LaSi2NbO8 (I-4m2), (100) surface, 6.9 Å film
functional: GGA-PBE
E_vac − E_VBM: 7.17 eV

GaGe₂SbTe₅ (No. 156), neutral F interstitial, calculated in a cell of 36 atoms
functional: rVV10
maximum displacement of a host atom from its unrelaxed position: 1.024 Å

ordered Mg₀.₅Zn₀.₅F₂ (No. 65), (100) surface plane, 12.9-Å-thick slab
functional: HSE06@PBE
EA: 3.80 eV

tungsten mononitride (No. 186), (10-10) surface plane, 5.0-Å-thick slab
functional: WC
work function φ: 5.16 eV
measured: WN (phase not stated): work function 5 eV (capacitor top electrode material)

ordered W₀.₅Mo₀.₅ (No. 65), (100) surface plane, 6.3-Å-thick slab
functional: GGA-PBEsol
work function φ: 4.10 eV

NiSi2 (Fm-3m), (111) surface, 6.2 Å film
functional: GGA-PBE
work function φ: 4.52 eV
measured: NiSi2 (Fm-3m): work function 5.03 eV

rhombohedral elemental antimony (No. 166), (10-11) surface plane, 10.8-Å-thick slab
functional: DFT-LDA
E_surf: 0.44 J/m²

La₃VO₆ (No. 189)
functional: WC
net magnetization: 0.20 μ_B/atom

RhO2 (P42/mnm), (110) surface, 9.5 Å film
functional: r²SCAN
average nearest-neighbor distance: 1.939 Å
vertical distance between the film's topmost and bottommost nuclei: 8.778 Å
separation of the closest pair of atoms: 1.888 Å

ordered In₀.₅Al₀.₅N (No. 122), neutral vacancy on the N sublattice, calculated in a cell of 32 atoms
functional: r2SCAN+D4
remark: doubtful
net magnetic moment of the simulation cell (spin only): 0.375 μ_B
largest local spin magnetic moment μ_spin: 0.023 μ_B

Y₃SbP₂ (No. 71)
functional: GGA-PBEsol
theoretical band gap Eg: 0.00 eV

Zr3SiO8 (Cmmm), Nb substituting for Zr (site 2 of 2), 1 in 6
functional: GGA-PBE
net magnetic moment of the simulation cell (spin only): 1 μ_B
largest local spin magnetic moment μ_spin: 0.546 μ_B

ordered In₁.₅Al₀.₅O₃ (No. 146)
functional: GGA-PBEsol
average electron effective mass: 0.20 m0

Hf3Zr2N5 (C2/m), neutral N vacancy (site 1 of 3), 30-atom cell, from the pure elements
functional: GGA-PBEsol
remark: doubtful
defect formation energy: 3.55 eV

ordered NbAs₀.₅P₀.₅ (No. 44), (010) surface plane, 11.9-Å-thick slab
functional: GGA-PBEsol
work function φ: 4.56 eV

ordered Al₀.₅Ga₀.₅As (No. 123), Si atom occupying an Al lattice site, substituted fraction x = 1/8
functional: PBE+D3(BJ)
remark: doubtful: it includes the strain energy of another functional's geometry
substitution energy E_sub: 0.71 eV

cadmium(II) telluride, (110) surface plane, 11.7-Å-thick slab
functional: MACE-MPA-0+D3(BJ) (machine-learned potential)
E_surf: 0.33 J/m²

ordered Mg₀.₇₅Cd₀.₂₅, (111)-oriented film, around 13 Å in thickness
functional: GGA-PBEsol
average DOS within approximately ±0.2 eV of the Fermi level: 0.464 states/eV per atom

palladium
functional: SevenNet-l3i5 (machine-learned potential)
V/N: 15.5 Å^3/atom
measured: volume 14.75 Å³/atom (diffraction)

diaspore (HAlO₂) (No. 62)
functional: GGA-PBEsol
unit cell dimension a: 9.411 Å
lattice parameter b: 2.847 Å
unit-cell edge length c: 4.361 Å
measured: a = 9.421, b = 2.845, c = 4.401 Å (diffraction, on the paper's own axes)

ordered Sn₀.₂₅Si₀.₂₅Ge₀.₅ (No. 160), (11-20) surface plane, film thickness: 6.2 Å, termination: H
functional: WC
E_vac − E_VBM: 4.68 eV

In₂AlPAs₂ (No. 8)
functional: GGA-PBE
average electron effective mass: 0.04 m0

CsRbBi2F8 (P2/m)
functional: GGA-PBEsol
mean Rb–neighbor distance (6 nearest neighbors): 2.793 Å
mean Cs–neighbor distance (6 nearest neighbors): 2.907 Å

MoPI (No. 186), two-dimensional crystal, 4 ML
functional: r²SCAN
remark: doubtful
work function φ: 5.35 eV

B2 MnV, (110) surface plane, 10.1-Å-thick slab
functional: GGA-PBEsol
remark: doubtful
average nearest-neighbor distance: 2.405 Å
vertical distance between the film's topmost and bottommost nuclei: 8.006 Å
separation of the closest pair of atoms: 2.338 Å

TiNi₂Al (No. 225)
functional: GGA-PBEsol
average DOS within approximately ±0.4 eV of the Fermi level: 0.766 states/eV per atom

VWSi₄ (No. 65), (010) surface plane, 11.7-Å-thick slab
functional: r2SCAN+rVV10
work function φ: 4.48 eV

luzonite Al₀.₂₅Ga₀.₇₅As
functional: r²SCAN
density: 4.885 g/cm^3
average nearest-neighbor distance: 2.453 Å
unit cell dimension a: 5.669 Å
mean Ga–neighbor distance (4 nearest neighbors): 2.456 Å
mean Al–neighbor distance (4 nearest neighbors): 2.451 Å

rutile HfO2 (P42/mnm), (001) surface, 6.4 Å film
functional: HSE06@PBE
E_vac − E_VBM: 7.68 eV

GaAl2N3 (Cm)
functional: PBE0@PBE
theoretical largest Eg near the Fermi energy: 5.324 eV
theoretical energy of the lowest unoccupied state relative to the highest occupied state: 5.324 eV
measured: GaAl2N3 (alloy, P63mc): band gap 4.87 eV (film, optical transmittance and reflectance)

titanium(III) nitride, (001) surface plane, 14.9-Å-thick slab
functional: GGA-PBE
E_surf: 1.24 J/m²

In₂AlP₃ (No. 156), Hf atom occupying an In lattice site (site 1 of 2), substituted fraction x = 1/8
functional: r²SCAN
unit cell dimension a: 4.063 Å
unit-cell edge length c: 10.02 Å
⟨dNN⟩ (dopant site, 4-fold coordination): 2.496 Å
change in cell volume per atom: -0.034 %